Calculated properties

Na₃Li₂RuO₄ [C2, monoclinic] by SevenNet-0 (machine-learned potential) -> maximum phonon frequency at Γ (simulation cell) 534.0 1/cm
KNa₂YBr₃Cl₃ [P1, triclinic] by PET-MAD-S 1.6 (machine-learned potential) -> V/N 31 Å³ per atom
Pd₂Au₂AgCu₂ [C2/m, monoclinic], (001) slab, 17.7 Å film by PET-OMat-S (machine-learned potential) -> surface energy σ 1.2 J/m²
Sr3Zn3SiGe2 [R32] by DFT (r2SCAN) -> bulk modulus 53 GPa
Ba₃Ta₂TiO₉ [P3̄m1, trigonal] by DFT (r2SCAN) -> a-axis length 5.751 Å, lattice constant c 7.049 Å
Hf₂S [P6₃/mmc, hexagonal], (112̄0) slab, 6.7 Å film by BEEF-vdW (remark: doubtful: it includes the strain energy of another functional's geometry) -> surface energy σ 1.9 J/m²
Fe₃Co₂NiGe₃ [Amm2, orthorhombic] by DFT (r2SCAN) -> near-Fermi-level density of states (DOS, window half-width ≈ 0.4 eV) 0.666 states/eV per atom, electron spin polarization in an energy window around EF -52.81 %, maximum atom-resolved spin moment 2.772 μB
NbRh₂Al₃ [P4/mmm, tetragonal], (110) slab, 6.2 Å film by DFT (r2SCAN) -> average nearest-neighbor distance 2.569 Å, vertical distance between the film's topmost and bottommost nuclei 4.320 Å, closest atom–atom distance 2.487 Å
GeAs₂ [Pbam, orthorhombic], 2D sheet, 1 layer by DFT (LDA) -> calculated band gap Eg 1.3 eV; vs expt.: bulk GeAs2 (Pbam): band gap = 1.06 eV
MgInBr₃ [Pnma, orthorhombic], (010) slab, 3.9 Å film by hybrid DFT (HSE06) -> calculated Eg^dir 4.332 eV
NbCoAl [I4mm, tetragonal], vanadium substitutional on Nb, 1 in 9 by DFT-PBEsol -> substitutional energy 0.2 eV
Sr₅InGe₂ [Fmmm, orthorhombic], neutral vacancy on the Sr sublattice (14-fold site), 32-atom cell by r²SCAN+D3(BJ)-ATM -> near-Fermi-level density of states (DOS, window half-width ≈ 0.4 eV) 0.796 states/eV per atom
Ti2RhSi2 [P4/mbm], (100) surface, 12.2 Å film by hybrid DFT (HSE06) -> vacuum work function 4.1 eV
Mo₃Al₂C [P4₁32, cubic] by r²SCAN+D3(BJ)-ATM -> ΔEf -0.2 eV atom⁻¹
LaAuSn [P63mc], (11-20) surface, 9.5 Å film by DFT-PBEsol -> near-Fermi-level density of states (DOS, window half-width ≈ 0.2 eV) 0.365 states/eV per atom
Mg₃Y₃PtSi₂ [P6̄2m, hexagonal], (101̄0) slab, 6.2 Å film by r²SCAN+SOC -> calculated band gap Eg 0.0 eV